When ordered InP0.875Sb0.125 [No. 8] is calculated with PBE+D3(BJ) (remark: doubtful: it includes the strain energy of another functional's geometry), the formation energy per atom is -0.2 eV/atom.

When SnHg2Se4 [No. 82] (-3% biaxial strain in the (001) plane, other dimensions held) is calculated with MACE-MPA-0+D3(BJ) (machine-learned potential), the E_strain is 13.71 meV per atom and the mean in-plane stress σ∥ (positive = tensile) is -2.823 GPa.

We ran PBEsol on Ge3Si [R3m] and found that its volume is 22 Å^3/atom.

When Al2In2ScYN6 [No. 156] (-0.5% uniaxial strain along [0001]) is calculated with PBEsol, the lattice parameter a is 3.180 angstrom, the lattice parameter c is 15.33 angstrom, the ρ_calc is 6.205 g/cm^3, the average nearest-neighbor distance ⟨dNN⟩ is 2.202 angstrom, the distance from yttrium to the closest atom in its first coordination shell is 2.319 angstrom and the distance from Y to its farthest first-shell neighbor is 2.325 angstrom.

When Bi (bismuth) [No. 129] is calculated with PBEsol, the electronic density of states near the Fermi level (within about 0.4 eV) is 0.568 states/eV per atom.

We ran PBEsol on InCuO3 [No. 160] (-1.6% uniaxial strain along [0001]) and found that its lattice parameter a is 3.421 angstrom, its lattice parameter c is 16.69 angstrom, its ρ_calc is 6.665 g/cm^3, its average nearest-neighbor distance ⟨dNN⟩ is 1.932 angstrom, its distance from indium to the closest atom in its first coordination shell is 2.152 angstrom and its distance from In to its farthest first-shell neighbor is 2.225 angstrom.

We ran revPBE on a 2D slab of Sn2HfSe6 (+1.5% biaxial strain in its plane) and found that its conduction band minimum below the vacuum level is 5.3 eV.

When ZnCd2NiMg2 [No. 22] is calculated with PET-OMat-S (machine-learned potential), the volume is 18 Å^3/atom.

We ran PBE on a 2D slab of SnHfS4 and found that its average nearest-neighbor distance ⟨dNN⟩ is 2.564 angstrom, its vertical height h between the lowest and highest atoms is 2.926 angstrom, its lattice parameter a is 3.662 angstrom, its b is 6.437 angstrom and its ⟨dNN⟩ (Hf site, 6-fold coordination) is 2.573 angstrom.

We ran r²SCAN+D3(BJ) on ordered HfSSe0.5Te0.5 [No. 8] (+1.5% shear strain between [010] and [100]) (remark: doubtful: the cells may differ in a second way, such as a distortion that only some of them made, so their differences needn't come from the stated change) and found that its average nearest-neighbor distance ⟨dNN⟩ is 2.603 angstrom, its distance from tellurium to the closest atom in its first coordination shell is 2.808 angstrom and its distance from Te to its farthest first-shell neighbor is 2.900 angstrom.

We ran rev-vdW-DF2 on GeSiCSn [No. 25] and found that its volume is 19 Å^3/atom.

We ran PBEsol on AgAu2N [P4/mmm] (-0.5% biaxial strain in the (001) plane) (remark: without LO-TO splitting) and found that its maximum zone-center phonon frequency (no LO-TO splitting) is 531 cm-1.

When CdMg5O6 [Cm] is calculated with LDA, the formation energy per atom is -2.7 eV/atom.

When Ta3ZrC4 [No. 12] (-0.5% biaxial strain in the (001) plane) is calculated with r²SCAN, the electronic density of states near the Fermi level (within about 0.4 eV) is 0.271 states/eV per atom, the E_strain is 1.319 meV per atom and the mean in-plane stress σ∥ (positive = tensile) is -3.579 GPa.

When chalcopyrite cadmium germanium phosphide (+0.75% uniaxial strain along [100]) is calculated with HSE06@PBE, the computed smallest direct gap is 1.528 eV. In experiments on unstrained CdGeP2 (chalcopyrite, I-42d), the band gap is 1.72 eV.

When CuCdInO3 [P3m1] (at 20 GPa) is calculated with r²SCAN, the volume strain εV is -11.10 %.

We ran MACE-MPA-0 (machine-learned potential) on SnSiSe4 [P-3m1] and found that its formation energy per atom is 0.3 eV/atom.

When La2NP [No. 166] is calculated with PET-OMAD-S (machine-learned potential), the volume is 22 Å^3/atom.

We ran LDA on a 2D slab of SnSb2Te4 and found that its computed smallest direct gap is 0.749 eV.

When a 2D slab of ordered ScSbSe0.5S1.5Te is calculated with HSE06, the computed band gap is 1.9 eV.

We ran PBEsol+D3(BJ) on Ga2AlN3 [P63mc] and found that its conduction-band effective mass is 0.22 m0.

When ordered Cd0.5Zn0.5GeO3 [No. 146] is calculated with PW91, the computed smallest direct gap is 2.055 eV.

When otavite (CdCO3) [R-3c] (+1.5% biaxial strain in the (10-10) plane, other dimensions held) is calculated with r²SCAN, the conduction-band effective mass is 0.56 m0.

We ran LAK on Y2O3 [Pbcn] and found that its computed band gap is 5.0 eV. When Y2O3 (bixbyite, Ia-3) is measured, the band gap is 5.5 eV.